Simulation summary

crystal  space group  case  theory  volume [A^3/atom]  lab value
RuCoNi2Si8  R-3m  at 6 GPa  PBEsol  12.8  -
PdPtZr₃Hf₃  R3, no. 146  -  HSE06  20.0  -
Hg₄BeMgSe₆  P3m1, no. 156  -  r²SCAN  27.0  -
Y2CoIr2Ni  C2/m  -  HSE06  16.2  -
UCs₂Se₄  I4/mmm, no. 139  -  PBEsol  36.7  -
Sn₂ZrS₄Se₂  C2/m, no. 12  (001) biaxial strain, ε = -1.5%  optB88-vdW  24.3  -
IrTiHf₂O₈  C2/m, no. 12  (001) biaxial strain, ε = -3%  PBEsol  11.3  -
Ta₂GaAlO₈  Cm, no. 8  -  PBEsol  12.2  -
InGa6Sb5As2  R3m  -3% biaxial strain in the (0001) plane  PBEsol  26.4  -
Cd₃PbSe₂S₂  P1, no. 1  Cm ordering, 64% unlike pairs  PBEsol  27.0  -
Bi₂Lu₆O  Fm3̄m, no. 225  -  PBEsol  23.0  -
Lu2Pt5Si2  P4/mmm  -  PET-OMat-S (machine-learned potential)  16.9  -
Pd8Zn3  C2/m  -  PBEsol  14.2  -
TaV2Si6  C222  +1.5% biaxial strain in the (001) plane  vdW-DF3-opt2  13.8  -
MgB₄  Pnma, no. 62  (001) biaxial strain, ε = +1.2%  PBEsol  9.0  unstrained MgB4 (Pnma): volume = 9.04 Å³/atom (diffraction)
C3N  Cmmm  -  optPBE-vdW  12.8  -
orthorhombic AgCNS  -  under uniaxial strain of +2% in the [001] direction  PBEsol  19.7  unstrained AgCNS (Pnnm): volume = 20.16 Å³/atom (diffraction)
FeCuBr₂I₂  P1, no. 1  (001) biaxial strain, ε = +2%  MACE-MPA-0 (machine-learned potential)  37.9  -
Ag₂BaAs₂  I4/mmm, no. 139  at a pressure of 2 GPa  TM  22.0  Ag2BaAs2 (I4/mmm) at ambient pressure: volume = 23.02 Å³/atom (295 K, diffraction)
MnCeOTe₂  C2/m, no. 12  -  PET-OMat-S (machine-learned potential)  22.8  -
Co6Pt2FeNi  Amm2  -  r²SCAN  12.1  -
VLiPO  Pmma, no. 51  -  PBEsol  13.1  -
antiperovskite InSc₃N  -  at a pressure of 4.5 GPa  HSE06  17.0  InSc3N (Pm-3m) at ambient pressure: volume = 17.60 Å³/atom (diffraction)
Ca₂Sr₂Sb₂S  I4/mmm, no. 139  -  PET-OMAD-S (machine-learned potential)  31.9  -